B2 MgTl (Pm-3m, no. 221); PET-OMAD-S (machine-learned potential); volume: 23.5 Å³/atom [lab value: volume 23.88 Å³/atom (diffraction)]
LiLuSTe (P3m1); PBEsol; hole mass (harmonic mean over directions): 0.321 m_e; shear modulus (Hill average): 14.34 GPa; Young's modulus (Hill average): 38.73 GPa; elastic constant C11: 85.25 GPa; elastic constant C12: 28.76 GPa